tetragonal Ca$_2$Ag$_3$AlGe$_4$ in #115 was studied in r2SCAN, where its unscreened free-carrier plasma energy ħω_p equals 4.65 eV, its smallest principal Drude plasma energy ħω_p equals 1.51 eV, its energy of the lowest-lying plasmon equals 13.74 eV, its absorptance averaged over the solar spectrum in the opaque limit equals 43 %, its T$_{vis}$ of a 10 nm film equals 28 % and its hyperbolic spectral bandwidth Δ(ħω) equals 0.76 eV. alpha-cadmium metaphosphate was studied in r2SCAN, where its volume equals 12.9 Å3/atom. Experiment gives CdP2O6 (Pbca) a volume of 12.86 Å³/atom (diffraction). Within r2SCAN, monoclinic Y$_3$Rh$_2$Si$_4$ in #12 is found to have a main component V$_{zz}$ of the EFG tensor at Rh of 6.17 ×10²¹ V/m² and a (V$_{xx}$ − V$_{yy}$)/V$_{zz}$ at the Rh site of 0.73. monoclinic Tl$_2$YAcSe$_4$ in #10 was studied in r²SCAN+rVV10 shifted to the HSE06 gap, where its long-wavelength refractive index equals 2.65, its ε$_∞$ equals 7.04, its n(589 nm) equals 2.90, its Δn (long-wavelength limit) equals 0.052, its 589 nm birefringence equals 0.078 and its threshold energy for direct absorption of 1 per micrometer equals 2.74 eV. Within r2SCAN, hexagonal YRuB in #187 is found to have an occupation n_4d per Y atom of 1.8, an E$_F$-referenced center of mass of the occupied Y 4d partial DOS of -2.71 eV, an occupation n_4d per Ru atom of 7.4, an E$_F$-referenced center of mass of the occupied Ru 4d partial DOS of -2.73 eV, an occupation n_2p per B atom of 2.4 and an E$_F$-referenced center of mass of the occupied B 2p partial DOS of -3.37 eV. rhombohedral CaNi$_2$Si in #166 was studied in r2SCAN, where its unscreened free-carrier plasma energy ħω_p equals 5.81 eV, its smallest principal Drude plasma energy ħω_p equals 2.28 eV, its energy of the lowest-lying plasmon equals 14.06 eV, its plasmonic FOM (−Re ε/Im ε) at 633 nm equals 0.16, its absorptance averaged over the solar spectrum in the opaque limit equals 41 % and its T$_{vis}$ of a 10 nm film equals 41 %. Within r2SCAN, trigonal K$_3$Li$_2$GaF$_9$ in #164 is found to have a magnetic moment per atom of 0.07 μ_B/atom. hexagonal Pd$_6$Ge$_2$Sb in #189 was studied in r2SCAN (remark: metallic, and in good metals electrons carry most of the heat), where its Pugh ratio (K/G) equals 3.98, its longitudinal elastic wave velocity (v$_l$) equals 4.34 km s⁻¹, its transverse speed of sound equals 1.88 km s⁻¹, its average speed of sound equals 2.12 km s⁻¹, its Debye temperature θ$_D$ equals 252 K and its minimum lattice thermal conductivity κ$_{min}$ equals 0.71 W m⁻¹ K⁻¹. Within r2SCAN, orthorhombic SrPt$_5$P$_2$ in #71 is found to have a colour parameter L* of 73, an a* coordinate in CIELAB color space of 1, a CIE b* of 1 and a chroma (C*$_{ab}$) of 2. Within r2SCAN, tetragonal YMg$_2$GeN in #123 is found to have a G-modulus of 79.3 GPa, a tensile modulus of 187 GPa, a lateral contraction ratio ν of 0.18, a mass density of 4.35 g/cc, a bulk modulus of elasticity of 95.9 GPa and an elastic anisotropy index Aᵁ of 0.16. Within HSE06, trigonal La$_6$Ti$_3$S$_{14}$ in #143 is found to have a calculated band gap of 1.10 eV. rhombohedral TiNb$_2$Te$_4$Se$_2$ in #160 was studied in r²SCAN+rVV10, where its density of electronic states at ε$_F$ equals 0.44 per eV per atom.